GeTe (space group P6_3mc) was studied in r2SCAN+rVV10, where its volume per atom equals 28.0 Å^3/atom. As measured, GeTe (Fm-3m) has a volume of 27.16 Å³/atom (diffraction). Within r2SCAN meta-GGA, CaMgAg (space group Pnma) is found to have a volume per atom of 24.8 Å^3/atom. TiNbS4 (space group P2/m) was studied in r2SCAN meta-GGA, where its volume per atom equals 20.2 Å^3/atom. Rb2LiAlF6 (space group P4/mmm) was studied in r2SCAN meta-GGA, where its volume per atom equals 13.7 Å^3/atom. Pt3CdAl2 (space group P6/mmm) was studied in r2SCAN meta-GGA, where its volume per atom equals 17.9 Å^3/atom. Within r2SCAN meta-GGA, FeNiSn4 (space group I422) is found to have a volume per atom of 19.1 Å^3/atom. Cs2KSbS4 (space group I-42m) was studied in r2SCAN+rVV10, where its volume per atom equals 33.5 Å^3/atom. Within r2SCAN+rVV10, CsBe2(BO3)F2 (space group R32) is found to have a volume per atom of 13.3 Å^3/atom. Experimentally, it has a volume of 13.58 Å³/atom (293 K, diffraction). Nb4CoBe (space group F-43m) was studied in r2SCAN meta-GGA, where its volume per atom equals 15.5 Å^3/atom. Within DFT (PBE), WFeP (space group Pnma) is found to have a volume per atom of 12.2 Å^3/atom. LaPdSnH2 (space group P6_3/mmc) was studied in r2SCAN+rVV10, where its volume per atom equals 15.8 Å^3/atom. ThNiPb (space group F-43m) was studied in r2SCAN meta-GGA, where its volume per atom equals 24.2 Å^3/atom. Ba5Nb8O18 (space group P4/mmm) was studied in r2SCAN meta-GGA, where its volume per atom equals 13.6 Å^3/atom. HfTcN (space group P4/nmm) was studied in r2SCAN meta-GGA, where its volume per atom equals 12.6 Å^3/atom. Within r2SCAN+rVV10, LiAsF6 (space group R-3) is found to have a volume per atom of 11.0 Å^3/atom. Within r2SCAN meta-GGA, CaSc2S4 (space group P2_1/m) is found to have a volume per atom of 22.9 Å^3/atom. As measured, CaSc2S4 (Pnma) has a volume of 20.63 Å³/atom (diffraction). LuH3 (space group P63/mmc) was studied in r2SCAN+rVV10, where its volume per atom equals 8.5 Å^3/atom. Within r2SCAN+rVV10, InS (space group R-3m) is found to have a volume per atom of 23.4 Å^3/atom. When InS (Pnnm) is measured, the volume is 23.29 Å³/atom (diffraction). Within r2SCAN meta-GGA, LaMg2NiIn2 (space group Cmcm) is found to have a volume per atom of 22.6 Å^3/atom. Sb2S2BrCl (space group Pmc2_1) was studied in HSE06+D3, where its volume per atom equals 24.6 Å^3/atom. Within r2SCAN meta-GGA, Ti2Be2Ge (space group Cmmm) is found to have a volume per atom of 12.7 Å^3/atom. Within r2SCAN+rVV10, TlTe (space group R-3m) is found to have a volume per atom of 37.2 Å^3/atom. Experiment gives TlTe (I4/mcm) a volume of 32.37 Å³/atom (diffraction). PbNbO3 (space group Pm-3m) was studied in r2SCAN meta-GGA, where its volume per atom equals 13.4 Å^3/atom. NaGaOSe (space group R3m) was studied in r2SCAN meta-GGA, where its volume per atom equals 22.7 Å^3/atom.